r²SCAN+rVV10 gives a Cu-for-Zn substitution in ZnCrPO₅ [No. 2] (1 of 4 replaced) (remark: doubtful) a theoretical largest Eg near the Fermi energy of 1.722 eV. HSE gives P substituting for N (next to 4 Al) in Sc2Al3N5 [Imm2] (1 in 25) a theoretical largest Eg near the Fermi energy of 2.966 eV and a theoretical energy gap between occupied and unoccupied states of 2.966 eV. DD-RSH-CAM gives ScAlTiO₅ [No. 36] a theoretical largest Eg near the Fermi energy of 6.840 eV and a theoretical energy gap between occupied and unoccupied states of 6.840 eV. HSE12 gives a Cu-for-Cd substitution (site 2 of 6) in ordered CdS₀.₈₇₅Se₀.₁₂₅ [No. 25] (1 of 16 replaced) (remark: doubtful: the run may have ended in a false, metastable or unconverged electronic or spin state) a theoretical largest Eg near the Fermi energy of 1.689 eV and a theoretical energy gap between occupied and unoccupied states of 0.000 eV. HSE gives a neutral Y vacancy in K₂YBiS₄ [No. 10] (32-atom supercell) a theoretical largest Eg near the Fermi energy of 2.694 eV and a theoretical energy gap between occupied and unoccupied states of 0.000 eV. PBEsol0 predicts that a Mn-for-Ga substitution (site 1 of 3) in Ga₇Te₁₀ [No. 155] (1 of 14 replaced) has a theoretical largest Eg near the Fermi energy of 1.243 eV, a total magnetic moment per cell of 6 μB and a maximum site-projected spin moment of 4.465 μB. HSE predicts that ZnBF₅ [No. 15] has a theoretical largest Eg near the Fermi energy of 7.848 eV and a theoretical energy gap between occupied and unoccupied states of 7.848 eV. HSE gives Hf substituting for Sr (9-fold site) in Ruddlesden–Popper Sr3Ti2O7 [I4/mmm] (8.33% Hf) (remark: doubtful: the moment doesn't fit the electron count, so bands are partly filled on this k-mesh) a theoretical largest Eg near the Fermi energy of 3.645 eV, a theoretical energy gap between occupied and unoccupied states of 0.000 eV, a total magnetic moment per cell of 1 μB and a maximum site-projected spin moment of 0.238 μB. As measured, undoped Sr3Ti2O7 (layered perovskite, I4/mmm) has a band gap of 3.2 eV. r²SCAN predicts that a Pb-for-Si substitution (site 1 of 2) in two-layer pseudowollastonite (CaSiO₃) (1 of 6 replaced) has a theoretical largest Eg near the Fermi energy of 2.915 eV and a theoretical energy gap between occupied and unoccupied states of 2.915 eV. HSE gives ordered Cd₀.₅Zn₀.₅Se₀.₇₅Te₀.₂₅ [No. 6] a theoretical largest Eg near the Fermi energy of 1.658 eV and a theoretical energy gap between occupied and unoccupied states of 1.658 eV. GGA-PBEsol gives chalcopyrite MgSiAs2 [I-42d] a theoretical largest Eg near the Fermi energy of 1.052 eV and a theoretical energy gap between occupied and unoccupied states of 1.052 eV. Measurements on it find an optical gap of 1.83 eV (at an unstated temperature). GGA-PBEsol predicts that In₇PbO₁₂ [No. 2] (far configuration) has a theoretical largest Eg near the Fermi energy of 0.620 eV and a theoretical energy gap between occupied and unoccupied states of 0.620 eV. HISS predicts that neutral interstitial H in Bi₂WO₆ [No. 136] (36-atom supercell) has a theoretical largest Eg near the Fermi energy of 2.964 eV, a theoretical energy gap between occupied and unoccupied states of 2.964 eV, a total magnetic moment per cell of 1 μB and a maximum site-projected spin moment of 0.788 μB. LDA predicts that neutral interstitial H in ordered Mg₀.₄Cd₀.₆S₀.₆Te₀.₄ [No. 8] (30-atom supercell) has a theoretical largest Eg near the Fermi energy of 0.499 eV and a theoretical energy gap between occupied and unoccupied states of 0.000 eV. r²SCAN gives a neutral Sb vacancy (site 2 of 4) in a sheet of Sb4Se3Te3 (20-atom cell) a theoretical largest Eg near the Fermi energy of 0.419 eV and a theoretical energy gap between occupied and unoccupied states of 0.000 eV. r²SCAN predicts that a Se-for-Nb substitution in orthorhombic perovskite KNbO₃ (1 of 6 replaced) has a theoretical largest Eg near the Fermi energy of 1.903 eV and a theoretical energy gap between occupied and unoccupied states of 0.109 eV.